{"compound": "InAuSn", "space_group": "F-43m", "method": "HSE06", "bulk modulus [GPa]": 69}
{"compound": "chalcopyrite zinc germanium nitride", "method": "N12", "elastic constant C13 [GPa]": 143.7, "elastic constant C33 [GPa]": 257.3, "elastic constant C44 [GPa]": 148.8, "Poisson's ratio (Hill average)": 0.261, "longitudinal speed of sound in a polycrystal [km/s]": 7.188, "transverse speed of sound in a polycrystal [km/s]": 4.088}
{"compound": "NbNiPt", "space_group": "C2/c", "system": "+1.5% biaxial strain in the (001) plane", "method": "PBEsol", "density of states within about 0.2 eV of the Fermi level [states/eV per atom]": 0.703, "energy relative to the unstrained cell [meV/atom]": 9.182, "mean in-plane stress, positive in tension [GPa]": 6.652}
{"compound": "WMo4C5", "space_group": "P-6m2", "method": "AM05", "density of states within about 0.2 eV of the Fermi level [states/eV per atom]": 0.206}
{"compound": "Ti3Pd5", "space_group": "P4/mmm", "system": "(110) in-plane biaxial strain of +0.8%", "method": "MEAM (force field)", "remark": "without LO-TO splitting", "highest zone-center phonon frequency [cm-1]": 258}
{"compound": "cubic magnesium silicide", "system": "-3.6% strain along [001], no Poisson relaxation", "method": "r2SCANh", "calculated band gap [eV]": 0.54, "expt.": "unstrained Mg2Si (antifluorite, Fm-3m): band gap 0.77 eV (0 K)"}
{"compound": "NiPt2Pd", "space_group": "P4/mmm", "method": "PET-OMat-S (machine-learned potential)", "volume [Å³/atom]": 14.3}
{"compound": "In3AlAs2Sb2", "space_group": "P3m1", "method": "PBEsol", "volume [Å³/atom]": 29.9}
{"compound": "SiGe", "space_group": "P-6m2", "method": "GLLB-SC", "calculated band gap [eV]": 0.78, "expt.": "Si0.5Ge0.5 (alloy, amorphous): optical gap 1.45 eV (film, hydrogenated a-Si,Ge:H, about 50 at.% Ge, glow discharge, Tauc plot)"}
{"compound": "Cu2CoSiS4", "space_group": "I-42m", "method": "r2SCAN", "remark": "not the ground state", "volume [Å³/atom]": 17.6, "expt.": "volume 17.87 Å³/atom (diffraction)"}
{"compound": "Zr2SSe3", "space_group": "P-3m1", "method": "r2SCAN+rVV10", "hole mass (harmonic mean over directions) [m_e]": 0.588}
{"compound": "V2Ru2CoPt3", "space_group": "Fmmm", "method": "AM05", "remark": "doubtful: it includes the strain energy of another functional's geometry", "formation energy [eV/atom]": -0.33}
{"compound": "calcium orthostannate", "space_group": "Pnma", "method": "r2SCAN+D3(BJ)", "static dielectric constant": 8.4}
{"compound": "CaAl4O7", "space_group": "C2/c", "method": "LDA", "calculated band gap [eV]": 3.96}
{"compound": "rock-salt calcium telluride", "space_group": "Fm-3m", "method": "PBEsol", "mean lattice thermal conductivity at 300 K [W/(m K)]": 10.48, "mean lattice thermal conductivity at 300 K with a single isotope of each element [W/(m K)]": 10.91}
{"compound": "Ba4PbO5", "space_group": "I4", "system": "+3% biaxial strain in the (001) plane, other dimensions held", "method": "HISS+SOC", "calculated smallest direct gap [eV]": 4.056}
{"compound": "silicon monotelluride", "space_group": "Cmc2_1", "method": "LAK", "remark": "doubtful: it includes the strain energy of another functional's geometry", "formation energy [eV/atom]": 0.04}
{"compound": "HfPd2", "space_group": "Fmmm", "method": "r2SCAN", "volume [Å³/atom]": 16.8}
{"compound": "BClBrI", "space_group": "P2_1/m", "method": "RS-DDH", "calculated smallest direct gap [eV]": 6.383}
{"compound": "Ti4O", "space_group": "Pm-3m", "method": "HSE06", "density of states within about 0.4 eV of the Fermi level [states/eV per atom]": 0.480}
{"compound": "In3AlP3Sb", "space_group": "R3m", "method": "HSE06", "calculated band gap [eV]": 1.01}
{"compound": "YSc2InN4", "space_group": "Pmm2", "system": "-1% biaxial strain in the (010) plane", "method": "HSE06", "calculated band gap [eV]": 1.84}
{"compound": "Ag6N2O6SeS", "space_group": "R3", "method": "r2SCAN+rVV10", "mean electron effective mass [m_e]": 0.56}
{"compound": "Ru2Ni2GeSi", "space_group": "P4mm", "method": "LAK", "net magnetic moment [μB/atom]": 0.59}
{"compound": "CoZn3Te4", "space_group": "P-42m", "method": "HSE06", "formation energy [eV/atom]": -0.58}
{"compound": "sodium metaborate", "space_group": "Cmc2_1", "system": "uniaxial [010] strain of +1.5%", "method": "HSE06", "longest distance from Na to its first shell of neighbours [Å]": 2.391, "mean transverse strain [%]": -0.906}
{"compound": "Mg5ZnO6", "space_group": "P4/mmm", "system": "+2% biaxial strain in the (001) plane", "method": "r2SCAN", "strain normal to the (001) plane [%]": -1.320}
{"compound": "InGa3P2As2", "space_group": "R3m", "system": "[0001]–[1-100] shear strain: +2.25%", "method": "MACE-MPA-0 (machine-learned potential)", "energy relative to the unstrained cell [meV/atom]": 1.066, "shear stress [GPa]": 0.641}
{"compound": "PdIn", "space_group": "Pm-3m", "system": "-1.6% uniaxial strain along [110]", "method": "mBEEF", "volume [Å³/atom]": 17.2}
{"compound": "AgSCO3F3", "space_group": "R-3", "method": "optPBE-vdW", "volume [Å³/atom]": 14.5, "expt.": "volume 14.78 Å³/atom (100 K, diffraction)"}
{"compound": "Ag2CuIn", "space_group": "P4/mmm", "method": "PBEsol", "elastic constant C13 [GPa]": 93.09, "elastic constant C33 [GPa]": 136.2, "elastic constant C44 [GPa]": 42.91, "Drude plasma energy (mean over directions) [eV]": 8.470, "Drude plasma energy (in the basal plane) [eV]": 8.575, "resistivity times mean free path, ρλ (mean over directions) [10⁻¹⁶ Ω m²]": 8.685}
{"compound": "MgHgS2", "space_group": "R3m", "method": "r2SCAN", "remark": "without LO-TO splitting", "highest zone-center phonon frequency [cm-1]": 331}